DFT results

## KLaTi2O6 in Amm2, no. 38
LDA results
remark: doubtful
V/N: 11.5 Å³/atom

## AuAgCd2 in Fm-3m
PET-OMat-S (machine-learned potential) results
V/N: 19.5 Å³/atom
measured: volume 18.35 Å³/atom (diffraction)

## rocksalt hafnium(IV) carbide, under biaxial strain of +1% in the (110) plane
PET-MAD-S 1.6 (machine-learned potential) results
V/N: 12.7 Å³/atom

## K2Cd3Te4 in P-43m, at 1 GPa
PBEsol results
V/N: 37.3 Å³/atom

## Hg5MnSe2Te4 in Cm, no. 8
MACE-MPA-0 (machine-learned potential) results
V/N: 34.0 Å³/atom

## ordered Hg0.25Zn0.75S0.875Se0.125 in P3m1, no. 156, under biaxial strain of -2% in the (11-20) plane
Stillinger-Weber (force field) results
V/N: 21.0 Å³/atom

## Li5HfP3 in C2/c, no. 15, under biaxial strain of -2.4% in the (001) plane
PBE results
V/N: 17.2 Å³/atom

## Mn2FeNi9 in Cmmm, no. 65, under biaxial strain of -1% in the (001) plane
PBEsol results
V/N: 10.6 Å³/atom

## In2GaP3 in P3m1, no. 156
PBE+D4 results
V/N: 23.9 Å³/atom

## ZrSnS2Se2 in C2, no. 5, uniaxial strain ε = -3% along [010]
PET-OMat-S (machine-learned potential) results
V/N: 33.6 Å³/atom

## MoP in P-6m2, +2% biaxial strain in the (10-10) plane
PBE results
V/N: 14.9 Å³/atom
measured: unstrained MoP (P-6m2): volume 14.35 Å³/atom (diffraction)

## CdI2-type iron diiodide
rev-vdW-DF2 results
V/N: 30.4 Å³/atom

## In2AlN3 in P3m1
MACE-MPA-0+D3(BJ) (machine-learned potential) results
V/N: 13.9 Å³/atom

## Cs2FBr in R-3m, no. 166
PET-MAD-S 1.6 (machine-learned potential) results
V/N: 36.1 Å³/atom

## AgCuAl in C2/m, no. 12
PET-OMAD-S (machine-learned potential) results
V/N: 14.3 Å³/atom

## Na2Au2PbGe in Cm, no. 8, under biaxial strain of +4.5% in the (001) plane
PET-OMAD-S (machine-learned potential) results
V/N: 23.3 Å³/atom

## ordered Cd0.25Zn0.75S0.75Se0.25 in R3m, no. 160, under biaxial strain of +3% in the (0001) plane
PBEsol results
V/N: 22.1 Å³/atom

## Ni3Fe in R-3m, no. 166, at a pressure of 6 GPa
EAM (force field) results
V/N: 10.4 Å³/atom
measured: Ni3Fe (Pm-3m) at ambient pressure: volume 11.14 Å³/atom (diffraction)

## Sn3C2Ge in P3m1, -2.4% biaxial strain in the (0001) plane
PET-MAD-S 1.6 (machine-learned potential) results
V/N: 18.9 Å³/atom

## cobalt monoboride (CoB) in Pnma, no. 62, uniaxial strain ε = +2% along [100]
PET-OMAD-S (machine-learned potential) results
V/N: 7.6 Å³/atom
measured: unstrained CoB (Pnma): volume 7.86 Å³/atom (diffraction)

## ordered MnZr0.5Ti0.5O3 in R3, no. 146, under biaxial strain of +0.75% in the (0001) plane
rigid-ion Morse (force field) results
V/N: 12.0 Å³/atom

## Rb2AgInBr6 in Fm-3m, no. 225
PET-OMAD-S (machine-learned potential) results
V/N: 32.0 Å³/atom

## MgZnSe2 in P63mc, +2.4% biaxial strain in the (0001) plane
PET-MAD-S 1.6 (machine-learned potential) results
V/N: 25.3 Å³/atom

## 15R-zinc monosulfide, uniaxial strain ε = +0.5% along [1-100]
SevenNet-0 (machine-learned potential) results
V/N: 20.3 Å³/atom
measured: unstrained ZnS (15-layer polytype, R3m): volume 19.85 Å³/atom (diffraction)

## Rb2KTaO8 in I-42m, no. 121
PBEsol results
V/N: 16.0 Å³/atom

## SnGe2Te3 in P4/mmm, at 8 GPa
r2SCAN results
V/N: 25.2 Å³/atom

## Cs2AgGaCl6 in P4/mmm, no. 123, at a pressure of 1 GPa
PBEsol results
V/N: 25.7 Å³/atom

## Ge5Si2C in P3m1, +3% uniaxial strain along [11-20]
MACE-MPA-0 (machine-learned potential) results
V/N: 20.1 Å³/atom

## β′-molybdic anhydride
PBEsol results
V/N: 13.6 Å³/atom
measured: volume 13.34 Å³/atom (diffraction)

## BAlAsSb in P3m1, no. 156
SevenNet-l3i5 (machine-learned potential) results
V/N: 21.2 Å³/atom

## CuAl in P-6m2, no. 187, uniaxial strain ε = -1.5% along [0001]
EAM (force field) results
V/N: 12.7 Å³/atom
measured: unstrained CuAl (C2/m): volume 14.03 Å³/atom (diffraction)

## CrVO4-type ferric orthophosphate
MACE-MPA-0 (machine-learned potential) results
V/N: 11.3 Å³/atom
measured: FePO4 (P3121): volume 13.73 Å³/atom (diffraction)